revPBE+D3 run on double perovskite NbInCa2O6 finished: lattice parameter a = 5.518 angstrom, length of lattice vector b = 5.737 angstrom, c-axis lattice parameter = 9.678 angstrom, unit-cell angle β = 124.93 degrees
r2SCAN+D4 run on schafarzikite (FeSb2O4) finished: lattice parameter a = 8.601 angstrom, c-axis lattice parameter = 5.858 angstrom; vs experiment: a = 8.61, c = 5.93 Å (schafarzikite)
AM05 run on foordite Nb2SnO6 finished: lattice parameter a = 17.175 angstrom, length of lattice vector b = 4.877 angstrom, c-axis lattice parameter = 5.592 angstrom, unit-cell angle β = 91.84 degrees; vs experiment: Nb2SnO6 (C2/c): a = 17.12 Å (film, 20 nm, X-ray diffraction, on the paper's own axes)
revPBE run on double perovskite FeNaCs2Cl6 finished: theoretical minimum vertical gap between the valence and conduction bands = 1.01 eV; vs experiment: band gap = 2.48 eV (cubic ordered double perovskite, single crystal, 90 K, optical absorption)
DFT-HSE06 run on TiOBr (space group Pmmn) finished: ΔH_f = -2.4 eV atom⁻¹
B3LYP run on orthorhombic perovskite ZrBaS3, on the r2SCAN+rVV10 structure finished: theoretical minimum vertical gap between the valence and conduction bands = 2.22 eV; vs experiment: band gap = 1.78 eV (powder, diffuse reflectance)
rVV10 run on CsCl-type TlI (space group Pm-3m) finished: theoretical energy gap = 1.6 eV; vs experiment: TlI (Cmcm): band gap = 2.87 eV (single crystal, 2 K, polarised reflectance)
DFT-PBE run on cubic Dy2O3 (remark: 4f levels left out) finished: theoretical minimum vertical gap between the valence and conduction bands = 3.94 eV; vs experiment: band gap = 4.9 eV (optical edge)
DFT-r2SCAN run on Ni2YB2C (space group I4/mmm) finished: shear modulus of a randomly oriented polycrystal = 82.1 GPa, E (polycrystalline average) = 216 GPa, isotropic Poisson ratio ν = 0.315, C11 = 300 GPa, C12 = 148 GPa, C13 = 143 GPa; vs experiment: C11 = 279.4 GPa (77 K, ultrasonic phase method), C12 = 143.9 GPa (77 K, ultrasonic phase method), C13 = 125 GPa (single crystal, 300 K, resonant ultrasound spectroscopy)
DFT-PBEsol run on VInO4-III finished: lattice parameter a = 5.736 angstrom, length of lattice vector b = 8.550 angstrom, c-axis lattice parameter = 6.642 angstrom; vs experiment: a = 5.765, b = 8.542, c = 6.592 Å (diffraction, on the paper's own axes)
r2SCAN+D4 run on alpha-KNO3 (space group Pnma) finished: static dielectric constant = 4; vs experiment: static permittivity = 5 (293 K)
HSE06+D3 run on Be4B (space group P4/nmm) finished: C33 = 352 GPa, C44 = 201 GPa, C66 = 129 GPa
DFT-HSE06 run on cubic perovskite CaCsCl3 finished: lattice parameter a = 5.442 angstrom; vs experiment: a = 5.396 Å (perovskite)
vdW-DF3-opt2 run on CTGS (TaGa3Ca3Si2O14) finished: volume = 12 A^3/atom; vs experiment: volume = 12.35 Å³/atom (diffraction)
HSEsol run on Au2Hf (space group I4/mmm) finished: magnetization M = 0.1 μ_B/atom
BLYP run on W2Na2O7 (space group Cmce) finished: high-frequency relative permittivity = 3.13